Computed values

1. SnZnCu2S4 in I-4, using the r²SCAN-relaxed structure: G0W0 and the Wannier-Mott model, for the lowest exciton, which may be dark or indirect (remark: with the binding by the Wannier–Mott model) theoretical optical (excitonic) gap 1.17 eV
2. Cu2SrO2 in I4_1/amd, using the r²SCAN-relaxed structure: G0W0 and the Wannier-Mott model, for the lowest exciton, which may be dark or indirect (remark: with the binding by the Wannier–Mott model) theoretical optical (excitonic) gap 3.15 eV; vs experimental value: optical gap = 3.3 eV (tetragonal, direct, approximate)
3. VPbO3Cl in Pnma, geometry optimized at the r²SCAN+rVV10 level: G0W0 and the Bethe-Salpeter equation, for the lowest exciton, which may be dark or indirect (remark: estimated for the indirect exciton, with the direct one at 2.87 eV) theoretical optical (excitonic) gap 2.69 eV; vs experimental value: band gap = 2.25 eV (powder, diffuse reflectance)
4. cubic MoAg2O4, using the r²SCAN-relaxed structure: G0W0 and the Bethe-Salpeter equation, for the lowest exciton, which may be dark or indirect theoretical optical (excitonic) gap 3.38 eV; vs experimental value: optical gap = 3.38 eV (the highest of five samples, the lowest being 3.30 eV, at an unstated temperature, by diffuse reflectance, on a powder)
5. La2Ti2O7 in P21, on the r2SCAN structure: G0W0 and the Bethe-Salpeter equation, for the lowest exciton, which may be dark or indirect theoretical optical (excitonic) gap 4.07 eV; vs experimental value: band gap = 3.8 eV (monoclinic perovskite)
6. NaBa2Cu3S5 in C2/m, on the r2SCAN structure: G0W0 and the Wannier-Mott model, for the lowest exciton, which may be dark or indirect (remark: estimated for the indirect exciton, with the direct one at 2.30 eV, and with the binding by the Wannier–Mott model) theoretical optical (excitonic) gap 1.82 eV
7. Sc2Cu2Sr3O5S2 in I4/mmm, using the r²SCAN-relaxed structure: G0W0 and the Bethe-Salpeter equation, for the lowest exciton, which may be dark or indirect theoretical optical (excitonic) gap 3.03 eV; vs experimental value: optical gap = 3.1 eV (at an unstated temperature)
8. hexagonal GaInO3, using the r²SCAN-relaxed structure: G0W0 and the Wannier-Mott model, for the lowest exciton, which may be dark or indirect (remark: estimated for the indirect exciton, with the direct one at 3.75 eV, and with the binding by the Wannier–Mott model) theoretical optical (excitonic) gap 3.46 eV; vs experimental value: GaInO3 (β-Ga2O3 type, C2/m): band gap = 3.3 eV (approximate)
9. sulvanite NbCu3S4, using the r²SCAN-relaxed structure: G0W0 and the Bethe-Salpeter equation, for the lowest exciton, which may be dark or indirect (remark: estimated for the indirect exciton, with the direct one at 2.76 eV) theoretical optical (excitonic) gap 2.33 eV
10. chalcopyrite AlCuS2, using the r²SCAN-relaxed structure: G0W0 and the Wannier-Mott model, for the lowest exciton, which may be dark or indirect (remark: with the binding by the Wannier–Mott model) theoretical optical (excitonic) gap 3.24 eV; vs experimental value: band gap = 3.5 eV (chalcopyrite, 298 K)
11. wurtzite-stannite MgCu2SiS4, using the r²SCAN-relaxed structure: G0W0 and the Wannier-Mott model, for the lowest exciton, which may be dark or indirect (remark: with the binding by the Wannier–Mott model) theoretical optical (excitonic) gap 3.14 eV; vs experimental value: band gap = 3.2 eV (orthorhombic)